Calculated properties

Experiment gives MgZn2O3 (alloy, P63mc) a band gap of 3.99 eV (film, optical transmission). With PBE0, we obtain for MgZn₂O₃ (space group P3m1) (+1.5% uniaxial strain along [0001], other dimensions held) a calculated band-gap energy of 3.63 eV.
In the lab, MgSe (F-43m) shows a band gap of 4.0 eV (zincblende). With PBE+D3, we obtain for zinc-blende MgSe (space group F-43m) a calculated band-gap energy of 2.71 eV.
With B3PW91, we obtain for half-Heusler HfPdSn a calculated band-gap energy of 1.13 eV.
Experiment gives unstrained ZnO (P63mc) a band gap of 3.3 eV (298 K). Calculations on wurtzite zinc monoxide (-0.5% biaxial strain in the (0001) plane) with GLLB-SC yield a calculated band-gap energy of 2.32 eV.